{"compound": "Ca2In", "space_group": "Pnma", "system": "-1% biaxial strain in the (001) plane", "method": "DFT (PBEsol)", "lattice constant a [Å]": 7.013, "lattice constant b [Å]": 5.258, "lattice constant c [Å]": 9.886, "density [g/cm³]": 3.552, "mean distance to the nearest neighbour [Å]": 3.241, "shortest distance from Ca to its first shell of neighbours [Å]": 3.204, "expt.": "Ca2In (Pnma): a = 7.275, b = 5.371, c = 9.99 Å (diffraction, on the paper's own axes)"}
{"compound": "Ca2TiSnO6", "space_group": "P4/mmm", "method": "r2SCAN meta-GGA", "lattice constant a [Å]": 3.950, "lattice constant c [Å]": 7.869, "density [g/cm³]": 4.635, "mean distance to the nearest neighbour [Å]": 2.101, "shortest distance from Sn to its first shell of neighbours [Å]": 1.975, "longest distance from Sn to its first shell of neighbours [Å]": 2.034}
{"compound": "Pd5MgP", "space_group": "P4/mmm, tetragonal", "method": "DFT (PBEsol)", "lattice constant a [Å]": 3.883, "lattice constant c [Å]": 6.859, "density [g/cm³]": 9.431, "mean distance to the nearest neighbour [Å]": 2.494}
{"compound": "Ni2Na4Cs2O5", "space_group": "P4_2/mnm, tetragonal", "method": "PBE+U", "lattice constant a [Å]": 6.635, "lattice constant c [Å]": 10.29}
{"compound": "Al2SeS", "space_group": "R3m", "method": "PBE+D3(BJ)", "lattice constant a [Å]": 3.637, "lattice constant c [Å]": 47.96, "density [g/cm³]": 2.993, "mean distance to the nearest neighbour [Å]": 2.382, "shortest distance from Se to its first shell of neighbours [Å]": 2.427, "longest distance from Se to its first shell of neighbours [Å]": 2.427}
{"compound": "SrGeMoO6", "space_group": "P312, trigonal", "method": "DFT (PBE)", "lattice constant a [Å]": 5.151, "lattice constant c [Å]": 5.405, "density [g/cm³]": 4.709, "mean distance to the nearest neighbour [Å]": 1.996, "shortest distance from Mo to its first shell of neighbours [Å]": 1.931, "longest distance from Mo to its first shell of neighbours [Å]": 1.931}
{"compound": "Bi4Mn2Ho3Er9", "space_group": "Pm, monoclinic", "method": "DFT (PBE)", "lattice constant a [Å]": 8.249, "lattice constant b [Å]": 4.249, "lattice constant c [Å]": 14.29, "β of the conventional cell [°]": 90.00}
{"compound": "GaAl6", "space_group": "C2/m", "method": "DFT (PBEsol)", "lattice constant a [Å]": 9.419, "lattice constant b [Å]": 2.857, "lattice constant c [Å]": 8.530, "density [g/cm³]": 3.367, "mean distance to the nearest neighbour [Å]": 2.834, "β of the conventional cell [°]": 95.49}
{"compound": "NiZnCr3O8", "space_group": "Cmc21", "method": "PBE+U", "lattice constant a [Å]": 5.927, "lattice constant b [Å]": 10.10, "lattice constant c [Å]": 9.411}
{"compound": "Ba4AgV3O12", "space_group": "Im-3m", "method": "PBE+U", "lattice constant a [Å]": 8.166}
{"compound": "Ni2Co3Si10", "space_group": "C2/m, monoclinic", "system": "-1% [100] uniaxial strain", "method": "r2SCAN meta-GGA", "lattice constant a [Å]": 12.37, "lattice constant b [Å]": 3.771, "lattice constant c [Å]": 9.227, "density [g/cm³]": 5.075, "mean distance to the nearest neighbour [Å]": 2.283, "shortest distance from Co to its first shell of neighbours [Å]": 2.269}
{"compound": "C40 VSi2", "space_group": "P6_222, hexagonal", "system": "(0001) in-plane biaxial strain of +1%", "method": "DFT (PBEsol)", "lattice constant a [Å]": 4.571, "lattice constant c [Å]": 6.299, "density [g/cm³]": 4.681, "mean distance to the nearest neighbour [Å]": 2.472, "shortest distance from V to its first shell of neighbours [Å]": 2.488, "longest distance from V to its first shell of neighbours [Å]": 2.668, "expt.": "unstrained VSi2 (P6222): a = 4.571, c = 6.372 Å; unstrained VSi2 (hexagonal, P6222): density = 4.7 g/cm³"}
{"compound": "V2LaRbO7", "space_group": "P4/mmm, tetragonal", "method": "PBE+U", "lattice constant a [Å]": 3.748, "lattice constant c [Å]": 10.86}
{"compound": "AlSb", "space_group": "R-3m", "system": "at 2 GPa", "method": "r2SCAN meta-GGA", "lattice constant a [Å]": 3.219, "lattice constant c [Å]": 14.62, "density [g/cm³]": 5.647, "mean distance to the nearest neighbour [Å]": 3.064, "expt.": "AlSb (cubic, F-43m) at ambient pressure: density = 4.26 g/cm³ (298 K)"}
{"compound": "SnTiBa2O6", "space_group": "Amm2, orthorhombic", "method": "DFT (PBEsol)", "lattice constant a [Å]": 8.060, "lattice constant b [Å]": 5.790, "lattice constant c [Å]": 5.815, "density [g/cm³]": 6.574, "mean distance to the nearest neighbour [Å]": 2.125}
{"compound": "NbTaLi2O6", "space_group": "R-3, rhombohedral", "system": "(0001) in-plane biaxial strain of -1.2%", "method": "DFT (PBEsol)", "lattice constant a [Å]": 5.104, "lattice constant c [Å]": 13.85, "density [g/cm³]": 6.119, "mean distance to the nearest neighbour [Å]": 1.965, "shortest distance from Nb to its first shell of neighbours [Å]": 1.975, "longest distance from Nb to its first shell of neighbours [Å]": 1.975}
{"compound": "Mn2BaAs2", "space_group": "I4/mmm, tetragonal", "system": "(110) in-plane biaxial strain of +1%", "method": "DFT (PBEsol)", "lattice constant a [Å]": 4.012, "lattice constant c [Å]": 13.15, "density [g/cm³]": 6.230, "mean distance to the nearest neighbour [Å]": 2.639, "shortest distance from As to its first shell of neighbours [Å]": 2.454, "longest distance from As to its first shell of neighbours [Å]": 2.454, "expt.": "unstrained Mn2BaAs2 (tetragonal ThCr2Si2-type, I4/mmm): a = 4.169, c = 13.473 Å (single crystal, 293 K, single-crystal x-ray diffraction)"}
{"compound": "NbVO4", "space_group": "P2_1/c, monoclinic", "system": "AFM stacking of FM (001) layers", "method": "DFT (PBE)", "lattice constant a [Å]": 5.599, "lattice constant b [Å]": 4.735, "lattice constant c [Å]": 5.605, "density [g/cm³]": 5.149, "mean distance to the nearest neighbour [Å]": 1.995}
{"compound": "10H-ZnS", "space_group": "P6_3mc, hexagonal", "system": "+2.4% [0001] uniaxial strain", "method": "DFT (PBE)", "lattice constant a [Å]": 3.828, "lattice constant c [Å]": 32.20, "density [g/cm³]": 3.959, "mean distance to the nearest neighbour [Å]": 2.362, "shortest distance from Zn to its first shell of neighbours [Å]": 2.362, "longest distance from Zn to its first shell of neighbours [Å]": 2.390, "expt.": "unstrained ZnS (phase not stated): density = 4.09 g/cm³ (298 K, CVD); unstrained ZnS (wurtzite 10H, P63mc): a = 3.824, c = 31.2 Å"}
{"compound": "TiCu", "space_group": "P-6m2", "system": "at 5 GPa", "method": "DFT (PBEsol)", "lattice constant a [Å]": 2.610, "lattice constant c [Å]": 4.489, "density [g/cm³]": 6.985, "mean distance to the nearest neighbour [Å]": 2.610, "shortest distance from Cu to its first shell of neighbours [Å]": 2.610, "longest distance from Cu to its first shell of neighbours [Å]": 2.703, "expt.": "TiCu (amorphous) at ambient pressure: density = 6.25 g/cm³"}
{"compound": "MoWO4", "space_group": "P-6m2, hexagonal", "method": "PBE+D3(BJ)", "lattice constant a [Å]": 2.823, "lattice constant c [Å]": 9.998, "density [g/cm³]": 8.273, "mean distance to the nearest neighbour [Å]": 2.044}
{"compound": "Ti2SiGe", "space_group": "Pmmm, orthorhombic", "system": "(001) in-plane biaxial strain of -1.5%", "method": "DFT (PBEsol)", "lattice constant a [Å]": 3.576, "lattice constant b [Å]": 3.715, "lattice constant c [Å]": 4.427, "density [g/cm³]": 5.546, "mean distance to the nearest neighbour [Å]": 2.578, "shortest distance from Si to its first shell of neighbours [Å]": 2.578}
{"compound": "GaIn3P2As2", "space_group": "P-4m2, tetragonal", "method": "DFT (PBEsol)", "lattice constant a [Å]": 4.146, "lattice constant c [Å]": 23.58, "density [g/cm³]": 5.129, "mean distance to the nearest neighbour [Å]": 2.523}
{"compound": "InSe", "system": "sheet", "method": "DFT (PBE)", "lattice constant a [Å]": 4.091, "mean distance to the nearest neighbour [Å]": 2.683, "height between the outermost atoms [Å]": 5.376, "shortest distance from In to its first shell of neighbours [Å]": 2.683, "longest distance from In to its first shell of neighbours [Å]": 2.829}